DFT results

Rb4HFBr2 (P2/m, No. 10) by GGA-PBEsol (remark: doubtful) -> harmonic average of the effective mass of holes over crystal directions 2.527 m_0
IrPt2Al3 (Cmmm), on the lattice of IrCu2Al3 by r²SCAN -> D(E) averaged from about 0.2 eV below to about 0.2 eV above E_F 0.417 states/eV per atom, intraband plasma frequency ω_p (isotropic average) 6.209 eV, direction-averaged ρλ 9.820 10⁻¹⁶ Ω m²
La2ScSn2 (Immm, No. 71) by HSE -> V/N 30.6 Å³/atom
CsRb2P (Fm-3m, No. 225), cell parameters taken from CsRb2As by HSE -> lowest zone-center optical phonon frequency (negative if imaginary) 46.76 1/cm
BaCoAsO6 (P312), on the lattice of BaRhAsO6 by GGA-PBEsol -> lowest zone-center optical phonon frequency (negative if imaginary) 81.91 1/cm
Zn3AsBrCl2 (Pm, No. 6) by B1WC (remark: doubtful: it includes the strain energy of another functional's geometry) -> Zn3AsCl3–Zn3AsBr3 mixing energy (Pm endmembers as reference) 6.808 meV/atom
BaI2 (I4/mmm, No. 139) by HSE06+D3 -> V/N 46.9 Å³/atom [observed: BaI2 (Pnma): volume = 42.18 Å³/atom (diffraction)]
Sc2TeSe3 (P1), -4.5% biaxial strain in the (010) plane by r²SCAN -> longest Se bond length in the first coordination shell 2.779 Å, out-of-plane strain ε_⊥ for the (010) orientation 3.522 %